Simulation summary

* O8Sb2SnSr in C2/m: SevenNet-l3i5 (machine-learned potential) (remark: without LO-TO splitting) highest-frequency Γ mode without LO–TO splitting 777 cm-1
* GaSbSn in P-3m1: DFT-HSE06 (remark: without LO-TO splitting) highest-frequency Γ mode without LO–TO splitting 246 cm-1
* Pt6Si4Zr in P-6m2: DFT-r2SCAN (remark: without LO-TO splitting) highest-frequency Γ mode without LO–TO splitting 449 cm-1
* Ge3S4Sn in Pm: rVV10 (remark: without LO-TO splitting) highest-frequency Γ mode without LO–TO splitting 301 cm-1
* AuIrO2 in P63/mmc: MACE-MPA-0 (machine-learned potential) (remark: without LO-TO splitting) highest-frequency Γ mode without LO–TO splitting 481 cm-1
* CdMgS4Zn2 in R3m, -3.6% strain applied along the [11-20] axis: DFT-r2SCAN (remark: without LO-TO splitting) highest-frequency Γ mode without LO–TO splitting 390 cm-1
* NScZr in P-6m2, under biaxial strain of +1.5% in the (11-20) plane: DFT-PBEsol (remark: without LO-TO splitting) highest-frequency Γ mode without LO–TO splitting 546 cm-1
* C2KPdRb in P3m1: DFT-r2SCAN (remark: without LO-TO splitting) highest-frequency Γ mode without LO–TO splitting 1863 cm-1; vs observed: C2KPdRb (alloy, P-3m1): highest zone-centre phonon 1842 cm⁻¹ (Raman)
* ilmenite-type zinc metatitanate: DFT-PBEsol (remark: without LO-TO splitting) highest-frequency Γ mode without LO–TO splitting 686 cm-1
* As8Ga5In3 in P3m1: MACE-MPA-0 (machine-learned potential) (remark: without LO-TO splitting) highest-frequency Γ mode without LO–TO splitting 241 cm-1
* AgLuZn2 in Fm-3m: PET-OMat-S (machine-learned potential) (remark: without LO-TO splitting) highest-frequency Γ mode without LO–TO splitting 164 cm-1
* BeS3TeZn3 in R3m: HSE12 (remark: without LO-TO splitting) highest-frequency Γ mode without LO–TO splitting 507 cm-1
* Ag2Al2Se2TeS in P1, at 6 GPa: DFT-r2SCAN (remark: without LO-TO splitting) highest-frequency Γ mode without LO–TO splitting 461 cm-1
* Hf2S2Se4Zr in P3m1: rVV10 (remark: without LO-TO splitting) highest-frequency Γ mode without LO–TO splitting 305 cm-1
* CdGa2O6Sn in P-3m1: SevenNet-l3i5+D3(BJ) (machine-learned potential) (remark: without LO-TO splitting) highest-frequency Γ mode without LO–TO splitting 730 cm-1
* Co2FePb in Fm-3m: DFT-PBEsol (remark: without LO-TO splitting) highest-frequency Γ mode without LO–TO splitting 203 cm-1